Crystal  Symmetry  System  Method  Calculated E_g (direct) [eV]  experiment
rhombohedral dibismuth triselenide  -  atomically thin sheet, number of layers: 2  HSE06@PBE  0.993  Bi2Se3 (tetradymite-type, 2 quintuple layers, R-3m): optical gap 0.8 eV (few layers, film, 2 layers, optical absorption)
matlockite PbFCl(1 0 0) slab  -  6.1 Å slab  PBEsol  3.437  bulk PbFCl (P4/nmm): optical gap 4.59 eV (single crystal, transmission edge)
PbFCl-type bismuth(III) oxybromide  -  atomically thin sheet, 1 monolayer  r²SCAN+D3(BJ)  3.421  bulk BiOBr (P4/nmm): smallest direct gap 3.0 eV (293 K, optical absorption)
ordered Sb2S2.5Se0.5  Cm, no. 8  atomically thin sheet, number of layers: 2  revPBE+D3(BJ)  0.444  -
indium aluminum phosphide (InAl2P3)  P3m1, no. 156  (11-20) face, 8.0 Å slab  HSEsol  2.284  -
ordered CdS0.2Te0.8(11-20) slab  R3m, no. 160  4.6 Å slab  PBE+D3  2.074  -
scheelite-type zirconium orthogermanate  -  -  LDA  3.730  -
2H-tungsten(IV) telluride  -  atomically thin sheet, number of layers: 2  rVV10  0.970  -